Computed values

We ran PW91 on NaPb (P4/mmm) and found that its mean density of states in a window of roughly ±0.2 eV centred on EF is 0.461 states/eV per atom and its average electron speed at the Fermi level is 10.43 10⁵ m/s.
We ran r²SCAN on Sn3Si2 (R3m) (remark: doubtful) and found that its mean density of states in a window of roughly ±0.2 eV centred on EF is 0.033 states/eV per atom.
When Sb2RuFeO6 (R3) is calculated with r²SCAN (remark: doubtful: the cells may be in different spin or electronic states, so their differences needn't come from the stated change), the mean density of states in a window of roughly ±0.2 eV centred on EF is 0.558 states/eV per atom and the spin polarization around the Fermi energy is 56.04 %.
We ran GGA-PBEsol on TiVO3 (Pm-3m) (P = 4 GPa) and found that its mean density of states in a window of roughly ±0.2 eV centred on EF is 0.749 states/eV per atom, its spin polarization around the Fermi energy is 98.80 % and its maximum local spin moment is 2.709 μ_B.
When hcp nickel (P6_3/mmc) is calculated with TPSS, the mean density of states in a window of roughly ±0.2 eV centred on EF is 2.055 states/eV per atom, the average electron speed at the Fermi level is 1.948 10⁵ m/s, the spin polarization around the Fermi energy is -83.93 % and the maximum local spin moment is 0.666 μ_B. Experimentally, Ni (Fm-3m) has an ordered moment of 0.6 μB (for Ni, reduced to saturation at 0 K).
We ran GGA-PBE on W3Al (Immm) (+2.4% uniaxial strain along [001]) and found that its mean density of states in a window of roughly ±0.2 eV centred on EF is 0.680 states/eV per atom, its average electron speed at the Fermi level is 3.916 10⁵ m/s, its ΔE vs. the undeformed cell is 7.091 meV atom⁻¹ and its axial stress under uniaxial loading (tensile positive) is 6.038 GPa.
We ran LDA on NiAs-type scandium monotelluride (P6_3/mmc) (+3% (0001) biaxial strain) and found that its mean density of states in a window of roughly ±0.2 eV centred on EF is 0.786 states/eV per atom.
When RuCo2Si6 (P-3m1) is calculated with LAK, the mean density of states in a window of roughly ±0.2 eV centred on EF is 0.324 states/eV per atom.
When Ga3Te (Fm-3m) is calculated with GGA-PBEsol, the mean density of states in a window of roughly ±0.2 eV centred on EF is 0.541 states/eV per atom.
When cubic niobium mononitride is calculated with LDA, the mean density of states in a window of roughly ±0.2 eV centred on EF is 0.432 states/eV per atom and the average electron speed at the Fermi level is 8.880 10⁵ m/s.
When copper gallium oxide (P4mm) is calculated with rev-vdW-DF2, the mean density of states in a window of roughly ±0.2 eV centred on EF is 0.354 states/eV per atom.
We ran GGA-PBEsol on Ni2Cu5 (C2/m) (-3% biaxial strain in the (001) plane) and found that its mean density of states in a window of roughly ±0.2 eV centred on EF is 0.593 states/eV per atom.